{"compound": "CrHfIr₆", "space_group": "P4/mmm", "method": "MACE-MPA-0 (machine-learned potential)", "formation enthalpy [eV atom⁻¹]": -0.5}
{"compound": "HfS₂", "space_group": "Pca2₁", "method": "TPSS", "theoretical bandgap [eV]": 1.2, "lab value": "HfS2 (1T layered, P-3m1): band gap 2.0 eV"}
{"compound": "CSe₂", "space_group": "P4₂/mnm", "system": "+1.5% shear deformation between [110] and [001]", "method": "HSE06+BSE", "binding energy E_b of the lowest-energy direct exciton [eV]": 2.231}
{"compound": "Al₃O₁₄SbSi₂Sr₃", "space_group": "P321", "method": "HSE06", "a-axis length [Å]": 8.226, "c-axis length [Å]": 5.020, "ρ_calc [g cm⁻³]": 4.209, "avg. NN distance r_NN [Å]": 1.810, "shortest bond length from Sb to its first coordination sphere [Å]": 1.975, "distance from antimony to the furthest atom in its first coordination sphere [Å]": 1.975}
{"compound": "Co₃RuTiW", "space_group": "R3m", "method": "mBEEF", "N(E) within ~0.2 eV of E_F [states/eV per atom]": 0.970, "DOS spin polarization near E_F [%]": 6.80, "largest local spin magnetic moment μ_spin [Bohr magnetons]": 1.446}
{"compound": "Li2YAsO4", "space_group": "P2/m", "method": "HSE06", "strong optical absorption onset E_onset at 10 μm⁻¹ [eV]": 4.510, "spectral reflectance at 589 nm [%]": 15.64, "index of refraction at 589 nm": 2.308, "absorption index k at 589 nm": 0.000, "index of refraction at 193 nm": 2.311, "absorption index k at 193 nm": 1.369}
{"compound": "Ni₂Si₃SnSr₂", "space_group": "Cm", "system": "+1.5% uniaxial strain parallel to [100]", "method": "PBEsol", "N(E) within ~0.4 eV of E_F [states/eV per atom]": 0.457, "E_strain [meV/atom]": 1.244, "uniaxial stress σ (positive in tension) [GPa]": 1.301}
{"compound": "CuMnNi₆", "space_group": "P4/mmm", "method": "PBEsol", "total magnetic moment per atom [μB/atom]": 0.7}